We ran PBEsol on rhombohedral AlGa2ScSe6 (space group R3) and found that its electron effective mass m* is 0.09 m₀.

When trigonal Mn2SrAs2 (space group P-3m1) (biaxially strained by +1.6% in the (0001) plane) is calculated with SevenNet-l3i5 (machine-learned potential), the average volume per atom is 21.7 Å3/atom.

When CuZn4O5 (space group Imm2) is calculated with PBEsol, the ΔH_f is -1.24 eV/atom.

When orthorhombic InBi2N3 (space group Immm) is calculated with rSCAN, the density of states within about 0.2 eV of the Fermi energy is 0.058 states/eV per atom.

When trigonal Cd2SrAs2 (space group P-3m1) is calculated with PBEsol, the lowest optical-branch frequency at the BZ center (negative for an imaginary mode) is 61.71 cm⁻¹.

We ran MACE-MPA-0 (machine-learned potential) on chalcopyrite MgSiN2 and found that its average volume per atom is 10.8 Å3/atom.

We ran LDA on trigonal GeGa4Te7 (space group P-3m1) (remark: without LO-TO splitting) and found that its highest optical phonon frequency at Γ is 178 cm⁻¹.

When B20 RuGe (space group P213) (+0.75% biaxial strain in the (001) plane) is calculated with AM05 (remark: doubtful: the gap is so narrow that the bands may be crossed or inverted), the calculated lowest direct band-gap energy E_dir is 0.229 eV. In the lab, unstrained RuGe (B20 cubic, P213) shows a band gap of 0.15 eV (ceramic, electrical resistivity).

When CsCl-type RbBr ([110] axis strained uniaxially by +0.75%) is calculated with PBE, the average volume per atom is 37.0 Å3/atom. In experiments on unstrained RbBr (Fm-3m), the volume is 40.65 Å³/atom (diffraction).

When cubic SiGa (space group Fm-3m) is calculated with PBE (remark: doubtful: it includes the strain energy of another functional's geometry), the ΔE relative to I-4m2 is 45.17 meV atom⁻¹.

When trigonal TiLa3O6 (space group P3m1) is calculated with SevenNet-l3i5 (machine-learned potential) (remark: without LO-TO splitting), the highest optical phonon frequency at Γ is 547 cm⁻¹.

When cubic Al3BN4 (space group P-43m) is calculated with PET-OMat-S (machine-learned potential), the average volume per atom is 9.4 Å3/atom.